1. rhombohedral Ti₅C₄O₂ (R-3m, rhombohedral): r2SCAN average volume per atom 10.7 Å3/atom
2. CsCl-type MgPd (Pm-3m): r2SCAN average volume per atom 15.7 Å3/atom; vs measured: volume 15.19 Å³/atom (diffraction)
3. hexagonal Tl₂Hf₅B₈ (P-6m2, hexagonal): r2SCAN average volume per atom 12.7 Å3/atom
4. tetragonal Y₃O₃TeI (P4/nmm, tetragonal): r2SCAN average volume per atom 21.2 Å3/atom
5. orthorhombic FeLiB₄ (Pbam, orthorhombic), nonmagnetic calculation: r2SCAN average volume per atom 8.1 Å3/atom
6. monoclinic BaTe₃O₉ (P2₁/m, monoclinic): HSE06 average volume per atom 16.1 Å3/atom
7. Ni20Zn2GaB6 (Fm-3m): r2SCAN average volume per atom 9.7 Å3/atom
8. PdAs3 (Im-3): PBEsol average volume per atom 20.1 Å3/atom